Calculated properties

* Sc₄Rh₂NiGa (R3̄m): HSE (remark: doubtful: it includes the strain energy of another functional's geometry) formation energy -0.9 eV/atom
* Sc5Ir6Sn (C2/m), neutral Ir-on-Sc antisite (site 2 of 3), 24-atom cell, from the pure elements: MACE-MPA-0 (machine-learned potential) ΔE_f 3.2 eV
* Ba₂GaTe₄ (P2₁/m), point defect V_Te× (site 3 of 3), simulation box of 28 atoms: HSE (remark: doubtful) density of states N(E) averaged over approximately E_F ± 0.4 eV 0.002 states/eV per atom
* Cs₂Al₂P₂S (C2/m), point defect P_S×, simulation box of 35 atoms: DFT-LDA cell spin magnetic moment 1 μB, largest local spin magnetic moment μ_spin 0.252 μB
* NiAuIn₄(1 0 1) surface (P4/mmm), 14.6 Å thick film: AM05 (remark: doubtful: it includes the strain energy of another functional's geometry) specific surface energy 0.8 J/m²
* BaAgI₃ (C2/m), point defect V_I× (next to 2 Ag), simulation box of 30 atoms: HSE (remark: doubtful) cell spin magnetic moment 1 μB
* cobalt orthotitanate (Imma): GGA-PBEsol (remark: not the ground state; doubtful: the moment doesn't fit the electron count, so bands are partly filled on this k-mesh) density of states N(E) averaged over approximately E_F ± 0.4 eV 0.712 states/eV per atom, spin polarization near E_F -56.21 %, largest local spin magnetic moment μ_spin 2.499 μB; vs experiment: Co2TiO4 (alloy, Fd-3m): ordered moment 2.11 μB (for Co, 1.6 K, neutron powder diffraction)
* MgCdS₂(0 1 0) surface (Cm), 10.2 Å thick film: HSE calculated electronic band gap 3.4 eV
* ScTa₂Fe₉ (C2/m): GGA-PBEsol length of lattice vector a 8.198 Å, cell parameter along the b axis 4.733 Å, lattice parameter c 8.140 Å
* tetragonal SrTiO3 (I4/mcm), W substituting for Sr, 1 in 8: r²SCAN length of lattice vector a 5.500 Å, lattice parameter c 7.794 Å, ⟨d⟩ from the doped site to its 12 NNs 2.677 Å, per-atom volume change ΔV/V_0 -1.086 %
* Mg₂Zn₃S₅ (C2): r²SCAN formation energy -1.3 eV/atom
* tetragonal SnTiO₃: HSE calculated electronic band gap 2.2 eV; vs experiment: SnTiO3 (R-3): band gap 1.82 eV (powder, diffuse reflectance)
* InGa₆P₂As₅ (Imm2), point defect V_As× (site 1 of 5), vs. pure elements, 28 atoms/cell: r2SCAN+D3(BJ)-ATM ΔE_f 2.9 eV
* barium zinc pyrophosphate (P1̄), point defect Ga_Zn, site fraction 1/4: optPBE-vdW (remark: doubtful: it includes the strain energy of another functional's geometry) substitutional energy 1.4 eV
* Cd₂SeTe (Pmm2), point defect V_Cd× (site 1 of 6), simulation box of 24 atoms: HSE (remark: doubtful: the moment doesn't fit the electron count, so bands are partly filled on this k-mesh) calculated widest band gap in the vicinity of the Fermi level 1.157 eV, calculated gap between the highest occupied and lowest unoccupied levels 0.000 eV, cell spin magnetic moment 1.25 μB, largest local spin magnetic moment μ_spin 0.250 μB
* Mg4Pt2GaSi (P-6m2), neutral Pt vacancy (next to 3 Ga), 32-atom cell, from the pure elements: optB88-vdW (remark: doubtful: it includes the strain energy of another functional's geometry) ΔE_f 3.6 eV
* HfZrTi₂S₈ (C2/m), sheet, layer number N = 1: HSE06+D3 IP 6.7 eV
* RhIn₂(101̄0) surface (P6̄2m), 6.4 Å thick film: N12 (remark: doubtful: it includes the strain energy of another functional's geometry) specific surface energy 1.1 J/m²
* Rb₂Cu₂HfTe₄ (C222), point defect Sb_Te, site fraction 1/16: GGA-PBEsol substitutional energy 1.6 eV
* Zr2ZnAl, (010) film, about 8 Å thick (on the ordered crystal's own axes): r²SCAN work function φ 3.3 eV
* MgZn2CdSSeTe2 (P1): MACE-MPA-0+D3(BJ) (machine-learned potential) formation energy -0.7 eV/atom
* 1T-HfS2 (P-3m1), sheet, 1 layer: PET-OMAD-S+D3(BJ) (machine-learned potential) cleavage energy 0.6 J/m²
* Ac₂NOCl (P3m1), point defect V_Ac× (next to 1 N and 3 O), simulation box of 30 atoms: GAM (remark: doubtful: the moment doesn't fit the electron count, so bands are partly filled on this k-mesh) calculated widest band gap in the vicinity of the Fermi level 0.991 eV, calculated gap between the highest occupied and lowest unoccupied levels 0.000 eV
* HfTiZn2 (P4/mmm), neutral Ti-on-Hf antisite, 32-atom cell, from the pure elements: rVV10 (remark: doubtful: it includes the strain energy of another functional's geometry) ΔE_f 0.0 eV